DFT results

Task: estimate the GFN1-xTB (tight binding) result for tetragonal Al4NPAs2 in P-42m.
Answer: compression modulus 73 GPa

Q: What does DFT-PBEsol give for monoclinic Nb3AsP2 in C2 (biaxial ε∥ = +1.6%, (001) plane)?
A: The strain energy is 10.48 meV per atom and the ⟨σ∥⟩ (tension positive) is 6.586 GPa.

Task: estimate the PBE+D3(BJ) result for IrSe2 in P-3m1.
Answer: a-axis lattice constant 3.678 angstrom, c-axis lattice parameter 4.976 angstrom, density ρ 9.972 g/cm³, avg. NN distance rNN 2.491 angstrom, min. Ir–1NN distance 2.491 angstrom and longest Ir–neighbour distance in the first coordination sphere 2.491 angstrom

Q: What does GW (G₀W₀@PBE) give for tetragonal ordered AlP0.25As0.75 in I-42m?
A: The calculated energy band gap is 2.05 eV.

Task: estimate the DFT-PBEsol result for rhombohedral silver gold antimonide Ag3Au3Sb2 in R3m (at 8 gigapascals).
Answer: volume per atom 17.9 Å³/atom

Q: What does DFT-PBEsol give for orthorhombic CSi5 in Imm2 (at 2 gigapascals)?
A: The a-axis lattice constant is 3.517 angstrom, the length of lattice vector b is 10.77 angstrom, the c-axis lattice parameter is 5.067 angstrom, the density ρ is 2.638 g/cm³, the avg. NN distance rNN is 2.050 angstrom and the mean C-site bond distance (CN = 4) is 1.955 angstrom.

Q: What does DFT-PBE give for tetragonal lead zirconium titanium oxide Pb3ZrTi2O9 in P4mm (biaxial ε∥ = +2.25%, (001) plane)?
A: The a-axis lattice constant is 4.010 angstrom, the c-axis lattice parameter is 13.04 angstrom, the density ρ is 7.542 g/cm³, the avg. NN distance rNN is 2.055 angstrom, the min. Zr–1NN distance is 1.952 angstrom and the longest Zr–neighbour distance in the first coordination sphere is 2.078 angstrom.

Task: estimate the DFT-PBEsol result for MgZnO2 in P3m1.
Answer: electron effective mass 0.27 m_0

Task: estimate the rSCAN result for Heusler CuRh2Sn in Fm-3m.
Answer: formation enthalpy -0.37 eV/atom

Task: estimate the DFT-PBEsol result for tetragonal Ga2InB2P5 in I-4m2 (biaxial ε∥ = +0.5%, (001) plane).
Answer: strain energy 0.378 meV per atom and ⟨σ∥⟩ (tension positive) 0.963 GPa

Task: estimate the DFT-PBE result for K2FeCoSe4 in C2 (-2.4% biaxial strain in the (001) plane).
Answer: a-axis lattice constant 7.118 angstrom, length of lattice vector b 11.48 angstrom, c-axis lattice parameter 5.591 angstrom, density ρ 4.004 g/cm³, avg. NN distance rNN 2.596 angstrom and min. Se–1NN distance 2.321 angstrom

Q: What does DFT (LDA) give for orthorhombic tungsten dichloride dioxide (WO2Cl2) in Pmc21?
A: The calculated energy band gap is 1.62 eV.
In the lab, WO2Cl2 (Cc) shows a band gap of 2.8 eV (UV-vis diffuse reflectance).